DFT results

When ZrGeSb (P4/nmm) is calculated with DFT-r2SCAN, the average DOS within approximately ±0.2 eV of the Fermi level is 0.315 states/eV per atom, the polarization-averaged intraband plasma energy is 4.444 eV, the unscreened plasma energy in the basal plane is 5.186 eV, the ħω_p,c is 2.337 eV, the orientationally averaged ρλ figure of merit is 18.65 10⁻¹⁶ Ω m² and the ρ0λ within the basal plane is 13.81 10⁻¹⁶ Ω m².
We ran DFT-r2SCAN on W2CoB2 (Immm) and found that its average DOS within approximately ±0.2 eV of the Fermi level is 0.464 states/eV per atom, its polarization-averaged intraband plasma energy is 4.476 eV and its orientationally averaged ρλ figure of merit is 10.42 10⁻¹⁶ Ω m².
We ran DFT (LDA) on Y₂C (R3̄m, no. 166) and found that its average DOS within approximately ±0.2 eV of the Fermi level is 0.917 states/eV per atom and its Fermi velocity averaged over the Fermi surface is 2.279 10⁵ m/s.
We ran DFT-r2SCAN on ThCr2Si2-type BaRh2As2 (I4/mmm) and found that its average DOS within approximately ±0.2 eV of the Fermi level is 0.671 states/eV per atom.
When Ni3Sc2S2 (R-3m) is calculated with DFT-PBE, the average DOS within approximately ±0.2 eV of the Fermi level is 0.473 states/eV per atom.
When AgCuAl₂ (P3m1, no. 156) is calculated with DFT-PBE (remark: doubtful), the average DOS within approximately ±0.2 eV of the Fermi level is 0.268 states/eV per atom.
We ran r2SCAN+SOC on cubic Laves phase YRh₂ and found that its average DOS within approximately ±0.2 eV of the Fermi level is 0.544 states/eV per atom.
We ran DFT-PBE on Ti2CuGa (I4/mmm) and found that its average DOS within approximately ±0.2 eV of the Fermi level is 1.082 states/eV per atom and its Fermi velocity averaged over the Fermi surface is 3.177 10⁵ m/s.
When CsCl-type SbIn is calculated with DFT-PBEsol, the average DOS within approximately ±0.2 eV of the Fermi level is 0.584 states/eV per atom, the Fermi velocity averaged over the Fermi surface is 11.25 10⁵ m/s, the polarization-averaged intraband plasma energy is 9.822 eV and the orientationally averaged ρλ figure of merit is 6.780 10⁻¹⁶ Ω m².
We ran DFT-PBEsol on cubic ZrAl₃ and found that its average DOS within approximately ±0.2 eV of the Fermi level is 0.439 states/eV per atom, its Fermi velocity averaged over the Fermi surface is 7.509 10⁵ m/s, its shear modulus (VRH average) is 71.27 GPa, its Young's modulus (Voigt–Reuss–Hill average) is 175.6 GPa, its C11 is 189.4 GPa and its C12 is 69.26 GPa. Experiment gives ZrAl3 (I4/mmm) a Young's modulus of 200 GPa (295 K, Berkovich nanoindentation).
We ran DFT (LDA) on YNi2B2C (I4/mmm) and found that its average DOS within approximately ±0.2 eV of the Fermi level is 0.451 states/eV per atom.
We ran DFT (LDA) on B2 MgAg (Pm-3m) (at 2.5 GPa) and found that its average DOS within approximately ±0.2 eV of the Fermi level is 0.264 states/eV per atom and its Fermi velocity averaged over the Fermi surface is 12.89 10⁵ m/s.
We ran DFT (LDA) on AgNi₂Sn (Fm3̄m, no. 225) and found that its average DOS within approximately ±0.2 eV of the Fermi level is 0.520 states/eV per atom and its Fermi velocity averaged over the Fermi surface is 6.626 10⁵ m/s.
We ran DFT-r2SCAN on bcc K and found that its average DOS within approximately ±0.2 eV of the Fermi level is 0.703 states/eV per atom, its Fermi velocity averaged over the Fermi surface is 8.983 10⁵ m/s, its polarization-averaged intraband plasma energy is 4.242 eV and its orientationally averaged ρλ figure of merit is 22.93 10⁻¹⁶ Ω m². Experimentally, it has a plasma energy of 3.94 eV (from optical plasma edge, core polarisation neglected).
When Hf3CN2 (P-3m1) is calculated with DFT-r2SCAN, the average DOS within approximately ±0.2 eV of the Fermi level is 0.250 states/eV per atom.
When B2 ScRu (Pm3̄m, no. 221) is calculated with DFT-PBE, the average DOS within approximately ±0.2 eV of the Fermi level is 0.943 states/eV per atom and the Fermi velocity averaged over the Fermi surface is 5.129 10⁵ m/s.
We ran DFT-PBEsol on TaB (Cmcm, no. 63) and found that its average DOS within approximately ±0.2 eV of the Fermi level is 0.205 states/eV per atom, its Fermi velocity averaged over the Fermi surface is 6.678 10⁵ m/s, its polarization-averaged intraband plasma energy is 5.153 eV and its orientationally averaged ρλ figure of merit is 13.92 10⁻¹⁶ Ω m².
We ran RPBE on rock salt LaS (Fm3̄m, no. 225) and found that its average DOS within approximately ±0.2 eV of the Fermi level is 0.611 states/eV per atom, its Fermi velocity averaged over the Fermi surface is 6.634 10⁵ m/s, its polarization-averaged intraband plasma energy is 5.579 eV and its orientationally averaged ρλ figure of merit is 11.52 10⁻¹⁶ Ω m².
We ran DFT-PBE on rutile-type RuO₂ ([110] axis strained uniaxially by +1.5%) and found that its average DOS within approximately ±0.2 eV of the Fermi level is 0.584 states/eV per atom, its energy difference ΔE with respect to the unstrained lattice is 3.082 meV atom⁻¹ and its uniaxial normal stress (compression negative) is 5.925 GPa.
When body-centered cubic Mo (under +1.5% shear between [110] and [001]) is calculated with DFT-PBEsol, the average DOS within approximately ±0.2 eV of the Fermi level is 0.612 states/eV per atom, the Fermi velocity averaged over the Fermi surface is 8.088 10⁵ m/s, the polarization-averaged intraband plasma energy is 8.873 eV, the orientationally averaged ρλ figure of merit is 5.825 10⁻¹⁶ Ω m², the energy difference ΔE with respect to the unstrained lattice is 1.323 meV atom⁻¹ and the τ_shear is 1.711 GPa. In the lab, Mo (Im-3m) shows a product of resistivity and mean free path of 7.7 10⁻¹⁶ Ω m² (film, 295 K, by Fuchs' model, Fuchs-Sondheimer fit of resistivity against thickness). In the lab, unstrained Mo (Im-3m) shows a plasma energy of 7.2 eV (295 K, Drude fit).
When ZrTaN₂ (P6̄m2, no. 187) is calculated with DFT-PBE, the average DOS within approximately ±0.2 eV of the Fermi level is 0.374 states/eV per atom and the Fermi velocity averaged over the Fermi surface is 4.455 10⁵ m/s.
We ran DFT-PBEsol on HfAg2In (Fm-3m) and found that its average DOS within approximately ±0.2 eV of the Fermi level is 0.351 states/eV per atom, its Fermi velocity averaged over the Fermi surface is 7.052 10⁵ m/s, its shear modulus (VRH average) is 29.61 GPa, its Young's modulus (Voigt–Reuss–Hill average) is 82.32 GPa, its C11 is 133.7 GPa and its C12 is 120.2 GPa.
When tetragonal BaNi₂As₂ (I4/mmm, no. 139) is calculated with DFT-PBEsol, the average DOS within approximately ±0.2 eV of the Fermi level is 0.759 states/eV per atom, the polarization-averaged intraband plasma energy is 4.621 eV, the unscreened plasma energy in the basal plane is 5.125 eV, the ħω_p,c is 3.396 eV, the orientationally averaged ρλ figure of merit is 11.07 10⁻¹⁶ Ω m² and the ρ0λ within the basal plane is 8.824 10⁻¹⁶ Ω m². In experiments on BaNi2As2 (I4/mmm), the plasma energy is 4.67 eV (single crystal, in the basal plane, 300 K, reflectance).
When Heusler LiPd₂Ge is calculated with optB88-vdW, the average DOS within approximately ±0.2 eV of the Fermi level is 0.479 states/eV per atom and the Fermi velocity averaged over the Fermi surface is 6.718 10⁵ m/s.